compound	symmetry	system	theory	remark	result	observed
Li2Mn3SbO8	C2/m, monoclinic	-	PBE	-	Sb-site bond length averaged over the 6 nearest neighbours 2.024 angstrom	-
VPt2Te6	C2/m	-	PBE+D3(BJ)	-	ρ_calc 9.044 g cm⁻³; ⟨dNN⟩ 2.698 angstrom; a-axis length 20.83 angstrom; b-axis length 3.939 angstrom; c 5.401 angstrom; cell angle beta (conventional cell) 90.42 deg	-
ordered Ga0.5Al0.5As	P3m1, trigonal	(0001) plane strained biaxially by +2.4%	revPBE+SOC	-	CBM effective mass 0.13 mₑ	-
cubic perovskite BaMoO3	Pm-3m	+1% biaxial strain in the (110) plane	MACE-MPA-0 (machine-learned potential)	-	total energy per atom referenced to zero strain 1.874 meV per atom; average of the two in-plane principal stresses (tension taken as positive) 2.098 GPa	-
CuSn4	Ccce, orthorhombic	(010) plane strained biaxially by -3%	MACE-MPA-0 (machine-learned potential)	-	total energy per atom referenced to zero strain 11.66 meV per atom; average of the two in-plane principal stresses (tension taken as positive) -2.753 GPa	-
GaInO3	R3c, rhombohedral	-	PBEsol	without LO-TO splitting	highest phonon wavenumber at q = 0 (without LO–TO splitting) 632 cm^-1	-
ordered Hf0.25Ti0.75O2	Cmmm, orthorhombic	-	LDA	-	atomic volume 11 Å³ per atom	-
rock-salt SnSb	Fm-3m, cubic	uniaxial [001] strain of +0.5%	SCAN	-	atomic volume 29 Å³ per atom	unstrained SnSb (Fm-3m): volume 28.79 Å³/atom (diffraction)
ordered Mo0.5W0.5S2	-	two-dimensional (2D) nanosheet	r²SCAN	-	IP 6.0 eV	-
HgC2Se2	Pc, monoclinic	-	PBEsol	doubtful	CBM effective mass 0.71 mₑ	-
LuScO2Br2	P4mm	-	PBE+D3(BJ)	-	bulk modulus B0 42 GPa	-
InGa4AlP6	R3	-	HSE06@PBE	-	computed min. direct gap 2.087 eV	-
KBaHfNbO6	F-43m, cubic	-	HSE06	-	computed min. direct gap 3.797 eV	-
HfO2	P42/nmc	+4.5% biaxial strain in the (001) plane	r²SCAN	-	CBM effective mass 0.72 mₑ	-
LaAl2Ge2	P-3m1, trigonal	-	PBE	-	density of states N(E) averaged over approximately EF ± 0.2 eV 0.369 states/eV per atom; orientationally averaged unscreened plasma frequency 4.266 eV; bare in-plane plasma frequency ωp,ab 5.048 eV; Drude ħω_p (c-axis component) 1.904 eV; orientationally averaged ρλ figure of merit 18.58 10⁻¹⁶ Ω m²; ρ0λ within the basal plane 13.62 10⁻¹⁶ Ω m²	-
ordered Ca0.5Sr0.5O2	I422, tetragonal	-	r²SCAN	-	computed min. direct gap 3.692 eV	-
Lu2ScGa9	P-3m1, trigonal	-	PET-OMAD-S (machine-learned potential)	-	E_form -0.5 eV/atom	-
Fe	Fm-3m, cubic	-	r²SCAN	doubtful	density of states N(E) averaged over approximately EF ± 0.2 eV 1.553 states/eV per atom; mean magnitude of the group velocity on the Fermi surface 3.857 10⁵ m/s	-
HfZr2N3	I4/mmm, tetragonal	(100) in-plane biaxial strain of +2%, no out-of-plane cell relaxation	PBE	-	density of states N(E) averaged over approximately EF ± 0.2 eV 0.314 states/eV per atom	-
VWO5	I4mm, tetragonal	external pressure of 6 GPa	PBE	-	a-axis length 5.104 angstrom; c 8.685 angstrom; ρ_calc 4.620 g cm⁻³; ⟨dNN⟩ 1.803 angstrom	-
Hf2TiN3	C2/m, monoclinic	uniaxial [001] strain of -1%	WC	-	density of states N(E) averaged over approximately EF ± 0.4 eV 0.337 states/eV per atom; total energy per atom referenced to zero strain 1.284 meV per atom; axial stress under uniaxial loading (tensile positive) -3.980 GPa	-
SiCN2H5BrCl2	Pmm2	-	rev-vdW-DF2	-	a-axis length 5.459 angstrom; b-axis length 5.729 angstrom; c 5.741 angstrom; ρ_calc 2.071 g cm⁻³; ⟨dNN⟩ 1.509 angstrom; minimum first-shell distance around C 1.092 angstrom	-
ordered In0.4Ga0.6As	R3m, rhombohedral	(0001) plane strained biaxially by +2%	PBEsol	-	strain along the (0001) plane normal -1.050 %	-
CaLiAs	P-62m, hexagonal	-	revPBE	doubtful: it includes the strain energy of another functional's geometry	E_form -1.0 eV/atom	-
ordered In0.25Ga0.5Al0.25Sb	Cm, monoclinic	-	r²SCAN	-	harmonic mean of the directional hole effective masses 0.096 mₑ	-
ordered Mg0.2Zn0.8Se0.4Te0.6	I-4m2, tetragonal	-	PET-MAD-S 1.6 (machine-learned potential)	-	Voigt–Reuss–Hill shear modulus 23.75 GPa; Young's modulus (Voigt–Reuss–Hill average) 61.42 GPa; c11 86.78 GPa; c12 22.03 GPa; c13 39.76 GPa; c33 68.47 GPa	-
MgO	Fm-3m	-	GW (G0W0 from LDA)	-	computed band gap 7.2 eV	band gap 8.0 eV (rock-salt, approximate value)
LaZrFe4Si4	C2/m, monoclinic	-	PBE	-	atomic volume 15 Å³ per atom	-
TaReS4	P-6m2, hexagonal	-	r²SCAN	doubtful: it includes the strain energy of another functional's geometry	E_form -0.8 eV/atom	-
Ba2LaFe3O9	P-3m1, trigonal	-	PET-OMat-S (machine-learned potential)	-	atomic volume 13 Å³ per atom	-
SrAl2TiO6	P4/mmm, tetragonal	cell parameters taken from SrAl2HfO6	LDA	-	CBM effective mass 0.84 mₑ	-
FePtPdNi	Pmmm	-	MACE-MPA-0 (machine-learned potential)	-	atomic volume 14 Å³ per atom	-